DFT results

SnGe3S4 in Pm was studied in rev-vdW-DF2, where its average nearest-neighbor distance at the 3-coordinate S site equals 2.521 Å.
CdCu₃SnSiO₈ in R3m was studied in DFT-PBEsol, where its largest atomic spin magnetic moment equals 0.601 μ_B.
Within DFT-r2SCAN, Sr₂PbTiO₆ in P4/mmm is found to have an electron band mass of 0.22 m_0.
BaSrMn₂O₆ in P6₃/mmc (+2% isotropic strain within the (0001) plane) was studied in DFT-PBEsol (remark: not the ground state), where its largest atomic spin magnetic moment equals 2.649 μ_B, its strain energy equals 7.786 meV/atom and its average in-plane normal stress (+ tensile, − compressive) equals 5.186 GPa.
Ti₃Co₃GeSi₂ in P6̄2m (+2% uniaxial strain parallel to [11̄00]) was studied in DFT-PBE, where its lattice parameter a equals 6.132 Å, its lattice parameter c equals 3.742 Å, its theoretical density equals 6.193 g cm⁻³, its average nearest-neighbor distance equals 2.421 Å, its shortest bond length from Ge to its first coordination sphere equals 2.407 Å and its d_max from Ge to its first coordination shell equals 2.683 Å.
Within PBE+D3, A-lanthanum(III) oxide (remark: doubtful: it includes the strain energy of another functional's geometry) is found to have an energy relative to the Ia3̄ phase of 4.14 meV/atom.
Mg₂ZnO₃ in C2/m (-0.75% isotropic strain within the (001) plane) was studied in rigid-ion Morse (force field), where its strain energy equals 1.196 meV/atom and its average in-plane normal stress (+ tensile, − compressive) equals -2.749 GPa.
When SnO2 (P42/mnm) at ambient pressure is measured, the volume is 11.92 Å³/atom (diffraction). Within DFT (LDA), rutile SnO2 in P42/mnm (at 6 GPa) is found to have a volume of 11.6 Å3/atom.
LuYGa₂O₆ in Imm2 was studied in DFT-PBEsol (remark: doubtful), where its directionally averaged hole effective mass (harmonic mean) equals 1.178 m_0.
Within DFT-r2SCAN, Ta₅WN₃ in Cm is found to have an electronic density of states near the Fermi level (within about 0.2 eV) of 0.424 states/eV per atom.
KMgScN₂ in P4̄m2 (+2.4% uniaxial strain parallel to [001]) was studied in PET-OMAD-S+D3(BJ) (machine-learned potential), where its min. optical phonon freq. at Γ (imag. as negative) equals 47.78 cm-1.
Within DFT-r2SCAN, HfTi₂V₂N₅ in Immm (shear strain of +3% between the [100] and [001] directions) is found to have an electronic density of states near the Fermi level (within about 0.2 eV) of 0.616 states/eV per atom.
Si2GeSn in R3m was studied in DFT-r2SCAN (remark: without LO-TO splitting), where its highest Γ-point phonon frequency equals 439 cm-1.
Within PET-OMAD-S (machine-learned potential), Sr₂Hg₄TlIn in R3̄m is found to have a volume of 26.1 Å3/atom.
A 2D sheet of magnesia was studied in HSE03, where its E_vac − E_CBM equals 1.79 eV.
Within DFT-PBE, Pb₂HfTiO₆ in Pmm2 (-1.2% isotropic strain within the (100) plane) is found to have a theoretical energy band gap of 2.41 eV.